PET-OMat-S (machine-learned potential) run on FeCo₂Ni [R3m] finished: average volume per atom = 11 Å³ per atom
rev-vdW-DF2 run on triarsenic acid (H₅As₃O₁₀) [P1̄] finished: average volume per atom = 10 Å³ per atom; vs measured: volume 10.29 Å³/atom (diffraction)
DFT-PBEsol run on In₅N₂P₃ [R3m] finished: average volume per atom = 21 Å³ per atom
MACE-MPA-0 (machine-learned potential) run on ordered Cs₄NBr₀.₅Cl₀.₅ [F4̄3m] finished: average volume per atom = 64 Å³ per atom